DFT results

At the r²SCAN level, chalcopyrite CdSnP2 shows a ΔE_f of -0.2 eV/atom. Experiment gives it a formation enthalpy of -89.8 kJ/mol.
According to vdW-DF3-opt2, L21 Pd2TiIn has a ΔE_f of -0.6 eV/atom.
At the vdW-DF-cx level, diaspore (AlO(OH)) [Pnma] shows a ΔE_f of -2.4 eV/atom. Experiment gives it a formation enthalpy of -2000 kJ/mol for Al2O3(H2O) (diaspore, 298 K).
According to HSE06, corrected for spin-orbit coupling, ThSi [Pnma] has a ΔE_f of -0.8 eV/atom. Measurements on it find a formation enthalpy of -126 kJ/mol (298 K).
At the PBE level, LaVO4 [No. 14] shows a ΔE_f of -3.0 eV/atom.
At the PBE0 level, Hf2SnC MAX phase [P63/mmc] shows a ΔE_f of -0.8 eV/atom.
At the optB86b-vdW level, Ni2TaAl [Fm-3m] shows a ΔE_f of -0.5 eV/atom.
According to HSEsol, B2 RuGa [No. 221] has a ΔE_f of -0.5 eV/atom. In experiments on it, the formation enthalpy is -70.8 kJ/mol (give or take 0.024, by direct synthesis calorimetry).